Crystal & Symmetry & Method & Result & observed \\
\hline
CdHg$_{3}$Zn$_{4}$Te$_{8}$ & P3m1 & r²SCAN & Debye temperature derived from elastic moduli 174.3 K & - \\
post-perovskite iron(III) oxide & - & PBEsol & DOS within ~0.2 eV of E$_{F}$ 0.854 states/eV per atom; spin polarisation in the vicinity of the Fermi level -90.05 %; max. atomic spin moment m$_{s}$ 3.713 Bohr magnetons & Fe2O3 (R-3c): ordered moment = 4.6 μB (for Fe) \\